{"compound": "TlY3O6", "space_group": "R-3", "method": "HSE06", "volume per atom [A^3/atom]": 14.8}
{"compound": "tetragonal MgGa₂Te₄", "space_group": "No. 82", "method": "r²SCAN", "bulk modulus K [GPa]": 30}
{"compound": "orthorhombic Sc₂SeS₂", "space_group": "No. 71", "method": "TASK", "theoretical Eg,dir^TASK − Eg,fund^TASK [eV]": 0.24}
{"compound": "KInTe2", "space_group": "I4/mcm", "method": "r²SCAN", "volume per atom [A^3/atom]": 35.2, "lab value": "volume = 33.78 Å³/atom (296 K, diffraction)"}
{"compound": "orthorhombic La₂SnO₅", "space_group": "No. 62", "method": "r²SCAN", "theoretical density [g/cm³]": 6.04, "formation energy ΔEcp relative to the most competing phases [meV atom⁻¹]": 47, "cohesive energy [eV per atom]": 6.20}
{"compound": "Ba2V3O9", "space_group": "P21", "system": "(100) surface", "method": "r²SCAN", "specific surface energy [J/m2]": 0.65}
{"compound": "monoclinic Na₃BiO₄", "space_group": "No. 13", "method": "HSE06", "theoretical min. direct gap [eV]": 2.72, "lab value": "band gap = 2.61 eV (monoclinic, powder)"}
{"compound": "FeSi-type RuSi", "space_group": "No. 198", "method": "r2SCAN+rVV10", "volume per atom [A^3/atom]": 12.9}